Computed values

Q: What does r²SCAN give for PbGeO3 (Pm-3m)?
A: The n(Ge 4p) per atom summed over filled states is 1.0, the occupied Ge 4p band center relative to the valence band maximum is -5.93 eV, the n(O 2p) per atom summed over filled states is 5.0 and the occupied O 2p band center relative to the valence band maximum is -2.90 eV.

Task: estimate the r²SCAN+rVV10 result for CuSb6O8(SO4)2 (P-1).
Answer: elastic stiffness constant C24 -5.2 GPa, elastic stiffness constant C25 3.5 GPa, elastic stiffness constant C26 -7.3 GPa, elastic stiffness constant C34 2.4 GPa, elastic stiffness constant C35 -1.9 GPa and elastic stiffness constant C36 3.3 GPa

Task: estimate the r²SCAN result for Mg2Ir12Si7 (P-6).
Answer: CIELAB lightness 76, CIELAB a* (+ red, − green) 1, CIELAB b* (+ yellow, − blue) 1 and C*ab 2

Q: What does HSE06 give for Nd5Mn2O12 (C2/m) (remark: 4f levels left out)?
A: The computed bandgap is 0.00 eV.

Task: estimate the r²SCAN result for Sr2PdZn4Ga3 (P-4m2).
Answer: unscreened free-electron (Drude) plasma energy 4.91 eV, lowest bare plasma energy over all polarisations 3.53 eV, lowest plasmon energy 11.97 eV, plasmonic quality factor −ε1/ε2 at 633 nm 0.36, solar-weighted absorptance of an optically thick sample 34 % and VLT (10 nm film) 25 %

Task: estimate the r²SCAN result for V2CSb (R-3m).
Answer: imaginary dielectric function ε2 (interband only) at 3 eV 12 and imaginary dielectric function ε2 (interband only) at 5 eV 14

Task: estimate the r²SCAN+rVV10 result for NaAgPb2Br6 (R3).
Answer: hole effective mass in the ab plane 11 m0 and c-axis hole effective mass 7.0 m0

Task: estimate the r²SCAN result for CaIr2In9 (P6/mmm).
Answer: Bader volume averaged over Ca sites 19.3 Å³, Bader volume averaged over Ir sites 23.2 Å³ and Bader volume averaged over In sites 24.8 Å³

Q: What does r²SCAN give for the Mössbauer hyperfine parameters of 193Ir in NiIr2Te4 (Fd-3m)?
A: The iridium isomer shift referenced to metallic iridium is -0.29 mm/s.

Q: What does HSE06 give for CrI3 (R-3)?
A: The computed bandgap is 1.81 eV.
In experiments on CrI3 (R-3), the optical gap is 1.5 eV (film, 1 layer, differential reflectance).

Task: estimate the r²SCAN+rVV10 result for CaSb3 (C2/m).
Answer: average volume per atom 29.9 A^3/atom

Q: What does r²SCAN give for MgCuIn (Pnma)?
A: The imaginary dielectric function ε2 (interband only) at 3 eV is 17 and the imaginary dielectric function ε2 (interband only) at 5 eV is 3.4.

Task: estimate the r²SCAN result for Sn3B3O7F (Pna21).
Answer: ΔEf -2.15 eV/atom

Q: What does r²SCAN shifted to the HSE06 gap give for MgZn3(CO3)4 (R-3)?
A: The long-wavelength refractive index is 1.73, the optical permittivity ε_opt is 2.99, the refractive index at a wavelength of 589 nm is 1.75, the Δn(λ → ∞) is 0.202, the optical anisotropy Δn (589 nm) is 0.212 and the constringence is 64.

Task: estimate the r²SCAN result for NbGaSb (P4/nmm).
Answer: computed E_gap with SO coupling 0.00 eV

Q: What does r²SCAN+rVV10 give for Cs4La3NpS8 (R-3m)?
A: The average volume per atom is 31.8 A^3/atom.